DFT results

We ran PBE+U on ilmenite TiCdO$_{3}$ [No. 148] (remark: doubtful: it includes the strain energy of another functional's geometry) and found that its ΔE relative to Imma is -46.26 meV/atom. We ran DFT-PBE on Zr2MoRu3Si3 [Amm2] (+2% uniaxial strain along [100]) and found that its electronic DOS in a window of about ±0.2 eV centered on the Fermi energy is 0.580 states/eV per atom. We ran DFT-PBEsol on cubic AuNa$_{3}$O [No. 221] and found that its bulk modulus B is 34 GPa. When monoclinic Zn$_{3}$CdS$_{4}$ [No. 6] is calculated with revPBE+D3, the atomic volume is 20.9 Å^3/atom. We ran DFT (LDA) on trigonal ZrHfS$_{2}$Se$_{2}$ [No. 156] (remark: doubtful: it includes the strain energy of another functional's geometry) and found that its formation energy from the elements is -1.52 eV per atom. When hexagonal InP [No. 194] is calculated with DFT-PBEsol, the formation energy from the elements is 0.03 eV per atom. Experimentally, InP (F-43m) has a formation enthalpy of -75 kJ/mol (298 K, thermochemical tables). We ran vdW-DF-cx on Mg2Si [Fm-3m] and found that its atomic volume is 21.8 Å^3/atom. When Mg2Si (Fm-3m) is measured, the volume is 21.22 Å³/atom (diffraction). When tetragonal GdNaO$_{2}$ [No. 141] (+3% biaxial strain in the (001) plane, other dimensions held) is calculated with r2SCAN0, the net magnetization is 1.75 Bohr magnetons per atom.